r2SCAN+D3(BJ) run on CaCdSn₄Cu₂O₈ (space group No. 107) (remark: doubtful) finished: electronic density of states near the Fermi level (within about 0.4 eV) = 0.220 states/eV per atom
PBE run on Si₇Ge (space group No. 8), Ga_Ge defect, 1/4 substitution finished: a-axis lattice constant = 14.46 Å, unit-cell edge length b = 3.869 Å, length of lattice vector c = 6.703 Å, average of the 4 shortest interatomic distances from the doping site = 2.402 Å, ΔV/V (per-atom volumes) = 0.017 %
r²SCAN run on Mg₂Sn₂SiGeO₁₀ (space group No. 8) finished: Ge–neighbour distance averaged over the 6 closest atoms = 1.941 Å, Si–neighbour distance averaged over the 6 closest atoms = 1.852 Å
LDA run on potassium phosphide (K₃P) (space group No. 194), (0001) facet, d_slab = 9.7 Å finished: CBM depth below vacuum = 2.0 eV
PBEsol run on indium gallium aluminum phosphide (In₂Ga₂AlP₅) (space group No. 160), (112̄0) facet, d_slab = 6.0 Å finished: mean nearest-neighbor separation = 2.375 Å, film thickness (nucleus to nucleus) = 4.642 Å, shortest interatomic distance d_min = 2.319 Å
r²SCAN run on hexagonal LaCl₃, (0001) facet, d_slab = 8.7 Å finished: mean nearest-neighbor separation = 2.811 Å, film thickness (nucleus to nucleus) = 6.985 Å, shortest interatomic distance d_min = 2.778 Å
PW91 run on BeZn₂S₂Se (space group No. 156) (remark: doubtful: it includes the strain energy of another functional's geometry) finished: formation energy = -0.8 eV atom⁻¹
PBE run on Co, (0001) film, about 14 Å thick, with Ir for the outermost Co finished: electron work function = 5.4 eV
PBE+D3(BJ) run on hafnium telluride (HfTe₂) (space group No. 164), two-dimensional crystal, N = 3 layers finished: energy of cleavage = 0.5 J/m²
PBE run on Ni-Pt compound NiPt, (110) thin film, roughly 8 Å in thickness, a {100} face of the cubic parent, outermost platinum substituted with tin finished: electron work function = 4.4 eV
r²SCAN run on chalcopyrite LiInTe₂ (space group No. 122), (110) facet, d_slab = 9.2 Å finished: theoretical electronic band gap = 2.0 eV; vs experimental value: bulk LiInTe2 (chalcopyrite, I-42d): band gap = 1.46 eV
LDA run on rock-salt ZrN, (001) facet, d_slab = 6.9 Å finished: electron work function = 2.7 eV; vs experimental value: ZrN (Fm-3m): work function = 3.9 eV
PBEsol run on Mo-Ru compound MoRu (space group No. 187), (112̄0) facet, d_slab = 4.1 Å finished: electron work function = 4.2 eV
rev-vdW-DF2 run on 3R-WS₂ (space group No. 160), two-dimensional crystal, N = 2 layers finished: mean nearest-neighbor separation = 2.416 Å, z_max − z_min of the atomic positions = 9.363 Å, average spacing between neighboring layers = 6.209 Å
HSE06@PBE run on alpha-ZnCl₂, (110) facet, d_slab = 8.3 Å finished: CBM depth below vacuum = 3.6 eV
r2SCAN+rVV10 run on β-GaS, two-dimensional crystal, N = 3 layers finished: CBM depth below vacuum = 3.9 eV
r²SCAN run on Zn₄SnSiO₈ (space group No. 216), H_O defect (1-fold site), 1/32 substitution finished: a-axis lattice constant = 8.453 Å, mean distance between the dopant and the closest atom = 1.496 Å, ΔV/V (per-atom volumes) = 1.471 %
PBEsol run on chalcopyrite CuTlSe₂, (110) facet, d_slab = 6.2 Å finished: VBM depth below vacuum = 5.0 eV
PBEsol run on BP, two-dimensional crystal finished: VBM depth below vacuum = 5.2 eV
PBE run on NaLi2Rh3O6 (space group C2/m) finished: mean high-frequency relative permittivity = 7.129, n_avg (long-wavelength limit, mean over directions) = 2.670
PET-MAD-S 1.6 (machine-learned potential) run on BaSi2 (space group I41/amd) finished: volume per atom = 26 Å³/atom; vs experimental value: BaSi2 (P-3m1): volume = 25.20 Å³/atom (diffraction)
PBEsol+D3(BJ) run on MgSiAs₂ (space group No. 156), (112̄0) facet, d_slab = 4.0 Å finished: CBM depth below vacuum = 4.1 eV
PBE run on ZnGeN₂ (space group No. 166), (101̄0) facet, d_slab = 5.2 Å finished: electron work function = 5.3 eV
MACE-MPA-0 (machine-learned potential) run on theta-Al2O3 (space group C2/m), (100) surface, 17.4 Å film finished: specific surface energy = 0.6 J/m²; vs experimental value: Al2O3 (phase not stated): mean surface energy = 0.905 J/m² (polycrystal)
LDA run on zirconium titanium silicide (ZrTiSi₄) (space group No. 38), (010) facet, d_slab = 9.0 Å (remark: doubtful: it includes the strain energy of another functional's geometry) finished: specific surface energy = 2.2 J/m²
SevenNet-0 (machine-learned potential) run on scandium indium gallium oxide (ScInGa₂O₆) (space group No. 164), (101̄0) facet, d_slab = 11.5 Å finished: specific surface energy = 0.9 J/m²
HSE06 run on Zr₄TeS₃Se₄, two-dimensional crystal finished: theoretical electronic band gap = 1.1 eV
r2SCAN+D3(BJ)-ATM run on TaNbS₂Te₂ (space group No. 187), Br_Te defect, 25% Br substitution (remark: doubtful) finished: electronic density of states near the Fermi level (within about 0.4 eV) = 0.613 states/eV per atom
PET-OMat-S+D3(BJ) (machine-learned potential) run on silver aluminum chloride (AgAlCl₄) (space group No. 12) finished: formation energy = -1.4 eV atom⁻¹
HSE06 run on rutile (TiO₂), (100) facet, d_slab = 6.9 Å finished: CBM depth below vacuum = 5.2 eV; vs experimental value: TiO2 (rutile, P42/mnm): electron affinity = 4 eV (single crystal, vacuum-reduced n-type, derived using Au work function 4.9 eV, Au Schottky barrier height)
AM05 run on barium cadmium aluminum silicide (BaCdAlSi₂) (space group No. 156), neutral V_Si defect (next to 1 Al and 3 Cd), supercell of 30 atoms (remark: doubtful) finished: electronic density of states near the Fermi level (within about 0.4 eV) = 0.400 states/eV per atom
PBE+D3(BJ) run on MoW3Te8 (space group Pm), neutral W vacancy (site 1 of 3), 24-atom cell finished: electronic density of states near the Fermi level (within about 0.4 eV) = 0.463 states/eV per atom